Calculations on C₆H₉N₅Pd [P1̄] (at 4 GPa) with r2SCAN+D3(BJ) yield an a-axis length of 6.141 angstrom, a b-axis lattice constant of 6.948 angstrom, a lattice parameter c of 8.499 angstrom, a crystallographic density Dx of 2.461 g/cm3, an average nearest-neighbor distance of 1.141 angstrom and a shortest H–X distance (X in the first shell) of 1.016 angstrom. Measurements on C6H9N5Pd (P-1) find a = 6.906, b = 7.371, c = 8.784 Å (150 K, X-ray diffraction, on the paper's own axes).
Calculations on Ni6Ag2SnPb11 [Pm] with MACE-MPA-0 (machine-learned potential) yield a V/N of 23.3 Å^3/atom.